Computed values

MoTe$_2$:Ti ([Ti] = 10^18.5 cm⁻³, growth temperature 650 °C, anion share 0.3) / VASP (PBEsol) / base-10 logarithm of the hole concentration per cm³ 18.33 / acceptor ionization energy 0.141 eV / log10 of the solid solubility limit in atoms/cm³ 19.30 / chemical-potential supersaturation -0.186 eV
SiC: 4H-SiC with 1 N and 1 H added, structure 670eb2 / our DFT code (PBEsol) / E − E$_{initial}$ -2.41 eV
H in Rh–2 ppm Pt at 150 °C and +1.5 GPa / GGA-PBE (remark: positive pressure is hydrostatic tension) / migration barrier ΔE$_m$ 0.468 eV / E$_{bind}$ (trap) 0.000453 eV
SnS, doped with 10^18.35 cm⁻³ Na, grown at 250 °C with anion share 1 and 10^−2 bar of hydrogen, annealed at 250 °C / HSE (33% exact exchange) defect energies in mass action (remark: hydrogen from H2 or its compound with the anion, whichever gives it the lower chemical potential; in holes, at the solubility limit) / log10 doping limit (cm⁻³) 18.73
HfO2: monoclinic HfO2 with 1 Mg and 1 O added, in charge state +2, structure da0940 / our DFT code (PBEsol) / E − E$_{initial}$ -0.02 eV
SmPtAgSn$_2$ (space group No. 129) / r²SCAN / volume 23 Å3/atom
YGa$_2$ (space group No. 191), (10$\bar{1}$1)-oriented surface / GGA-PBE / E$_{vac}$ − E$_F$ 4.0 eV
WS2, doped with 10^19.3 cm⁻³ Ta, grown at 900 °C with anion share 0 / VASP (PBEsol with hybrid band edges) / base-10 logarithm of the hole concentration per cm³ 17.93 / log10 of the solid solubility limit in atoms/cm³ 20.52 / chemical-potential supersaturation -0.689 eV
SiO$_2$ molecular sieve of framework type CFI (370 K, 4 bar), adsorption from 10% SF$_6$ in N$_2$, desorption down to 0.02 bar / VASP (PBE-TS) / desorption percentage 20.7 %
H–Ge$_2$–CH3 compressed by 2.5% and doped with 1.2×10¹³ e⁻/cm² / Quantum ESPRESSO (PBE, charged gate) / electric-field-induced change in E$_g$ -24 meV / V$_{gate}$ 2.53 V / capacitance-equivalent oxide thickness 1.84 nm
monoclinic Zn₃AsICl₂ (space group Pm) / r2SCAN+rVV10 / volume 27 Å3/atom
Ga-doped Si (5×10¹⁶ cm⁻³) under a strain of +0.27% / VASP (r2SCAN) (remark: the next with an even envelope) / separation from the next energy level 19.7 meV
Zr$_3$BiH$_5$ (space group No. 129), treated as non-magnetic / r2SCAN+rVV10 / ΔE$_f$ -0.6 eV atom⁻¹
4H-elemental silver / r²SCAN / ΔE$_f$ 0.0 eV atom⁻¹
LAU-framework SiO$_2$ with 0 –CH$_2$– linkages / PBE perturbation theory for the electronic part and Born charges, with r2SCAN-D4 force constants / ε$_s$ 3.22
NaLuO$_2$ (space group No. 166) / r²SCAN / hydrogenic donor binding energy 45.35 meV / effective donor Bohr radius a$_D$ 12.2 Å / ε$_{static}$ (point-charge screening) 12.9
GaP, doped with 10^15.5 cm⁻³ Zn, grown at 600 °C with anion share 0.7 / VASP (PBEsol) (remark: an upper limit) / log₁₀ of the concentration of compensating charges in cm⁻³ 12
ZnTe (space group F-43m) / HSE / calculated bandgap 2.3 eV [measured: band gap 2.26 eV (cubic, 300 K)]
gallium oxychloride (space group No. 59) / r2SCAN+rVV10 / volume 16 Å3/atom
EuO (space group Fm-3m) / HSE / ΔE$_f$ -2.7 eV atom⁻¹ [measured: formation enthalpy -592 kJ/mol (298 K)]
Fe$_3$CdAlB$_3$ (space group No. 63) / r²SCAN / magnetic moment 0.5 μB per atom
B2 ScAg (space group Pm-3m) / GGA-PBE / volume 20 Å3/atom [measured: volume 19.86 Å³/atom (diffraction)]
1:1:1 Cl/F/H-terminated diamond (111) surface (ε = +2.5%) / HSE / IE 6.81 eV / vacuum level relative to the conduction band minimum 1.65 eV
ZrCuGe (space group No. 62), (210)-oriented surface / learned potential, on a structure that it relaxed and DFT didn't / MLIP adsorption energy E$_{ads}$ of H at the MLIP-relaxed geometry -0.63 eV
Na3ScBr6 (space group P21/c) / r2SCAN+rVV10 / magnetic moment 0.0 μB per atom
Pt$_3$Cd (space group No. 221), (111)-oriented surface / GGA-PBE / E$_{vac}$ − E$_F$ 5.0 eV
CsAuH$_2$ (space group No. 123) / HSE / calculated bandgap 2.8 eV
PtSnSb (space group No. 10) / r²SCAN / magnetic moment 0.0 μB per atom
ScSbO$_3$ (space group No. 62) / r²SCAN / mass density 5.55 g/cc / ΔE vs. competing phases 154 meV/atom / cohesion energy 5.50 eV atom⁻¹
Os(0001) (ε = −2%, T = 230 °C, p = 10000 Pa) / VASP (RPBE) (remark: counted from water less hydrogen) / energy of adsorbed oxygen 0.17 eV
tetragonal TbFe₂Si₂ (space group I4/mmm) / GGA-PBEsol / mass density 7.48 g/cc / Fermi-level density of states 0.86 per eV per atom
titanium diphosphide (space group No. 62) / r²SCAN / mass density 4.28 g/cc / cohesion energy 4.70 eV atom⁻¹ / Fermi-level density of states 0.20 per eV per atom [measured: TiP2 (phase not stated): density 4.272 g/cm³ (X-ray)]